At the SevenNet-0 (machine-learned potential) level, Ti2CoCu [P4/mmm] (-2% biaxial strain in the (100) plane) shows a cell volume per atom of 14 Å³/atom. According to DFT (PBE), CoWP [Pnma] (-1.5% biaxial strain in the (001) plane) has a cell volume per atom of 12 Å³/atom. At the PET-OMat-S (machine-learned potential) level, YRe2SiC [Cmcm] (-2% biaxial strain in the (001) plane) shows a cell volume per atom of 15 Å³/atom. According to PET-OMat-S (machine-learned potential), InGaAsSb [R3m] (-1% biaxial strain in the (0001) plane) has a cell volume per atom of 30 Å³/atom. According to PET-OMat-S (machine-learned potential), Co4Hf4Ge7 [I4/mmm] (+0.5% biaxial strain in the (001) plane) has a cell volume per atom of 15 Å³/atom. According to PBEsol+D3(BJ), AlBNP [P-6m2] (at 2 GPa) has a cell volume per atom of 13 Å³/atom. At the PET-OMat-S (machine-learned potential) level, SnGe4SeTe4 [R3m] shows a cell volume per atom of 28 Å³/atom. At the rigid-ion Morse (force field) level, TiSi2O6 [C2] shows a cell volume per atom of 14 Å³/atom. At the r2SCAN meta-GGA level, BaCdBiF [P4/nmm] (+1% uniaxial strain along [001]) shows a cell volume per atom of 27 Å³/atom. At the DFT (PBEsol) level, CdMn4S5 [R-3m] shows a cell volume per atom of 16 Å³/atom. According to AM05, Ag3Sb [P-6m2] (+2% biaxial strain in the (0001) plane) has a cell volume per atom of 20 Å³/atom. In the lab, unstrained Ag3Sb (Pmm2) shows a volume of 18.93 Å³/atom (diffraction). According to DFT (PBEsol), CdZn7S6Te2 [P3m1] has a cell volume per atom of 22 Å³/atom. According to DFT (PBEsol), W2CrOsO12 [Imm2] has a cell volume per atom of 13 Å³/atom. According to PBE+U, Au2MnF6 [P4_2/mnm] has a cell volume per atom of 15 Å³/atom. At the PET-OMat-S (machine-learned potential) level, elpasolite Rb2KVF6 shows a cell volume per atom of 19 Å³/atom. Experimentally, it has a volume of 17.36 Å³/atom (diffraction). At the rev-vdW-DF2 level, GeBi2In2Te7 [P-3m1] shows a cell volume per atom of 32 Å³/atom. At the DFT (PBEsol) level, Ga5Cl9 [R-3c] (at 6 GPa) shows a cell volume per atom of 20 Å³/atom. At the vdW-DF-cx level, wurtzite InN [P63mc] (+3% biaxial strain in the (0001) plane) shows a cell volume per atom of 17 Å³/atom. Experiment gives unstrained InN (P63mc) a volume of 15.39 Å³/atom (diffraction). According to MACE-MPA-0+D3(BJ) (machine-learned potential), LuSi2NbO8 [I-4m2] has a cell volume per atom of 11 Å³/atom. At the DFT (PBEsol) level, CoNiGe [P3m1] shows a cell volume per atom of 11 Å³/atom. According to DFT-LDA, 1T-hafnium(IV) selenide [P-3m1] has a cell volume per atom of 23 Å³/atom. At the DFT (PBEsol) level, Sr2InVS6 [Pmm2] (at 8 GPa) shows a cell volume per atom of 21 Å³/atom. According to r2SCAN meta-GGA, InAl2As2Sb [Imm2] (-2% uniaxial strain along [001]) has a cell volume per atom of 26 Å³/atom. At the PBE+D3(BJ) level, H4GaNF4 [I4/mcm] shows a cell volume per atom of 9 Å³/atom. According to EAM (force field), WMo [Cmme] (+3% biaxial strain in the (100) plane) has a cell volume per atom of 16 Å³/atom. According to r2SCAN meta-GGA, TiTa2NbC4 [Cmmm] has a cell volume per atom of 11 Å³/atom. At the DFT (PBE) level, SnSiO4 [Pmma] (at 3 GPa) shows a cell volume per atom of 22 Å³/atom. At the DFT (PBE) level, BaCaNb2O6 [P4/mmm] shows a cell volume per atom of 13 Å³/atom. At the DFT (PBEsol) level, Rh4PbAs [R-3m] shows a cell volume per atom of 17 Å³/atom. According to PET-OMat-S (machine-learned potential), hcp metallic lead has a cell volume per atom of 32 Å³/atom. Measurements on Pb (P63/mmc) find a volume of 29.31 Å³/atom (diffraction). According to GFN1-xTB (tight binding), zirconium(IV) selenide [P4_2/nmc] has a cell volume per atom of 24 Å³/atom. At the DFT-LDA level, moschelite (mercury(I) iodide) shows a cell volume per atom of 32 Å³/atom. Experiment gives it a volume of 35.39 Å³/atom (diffraction).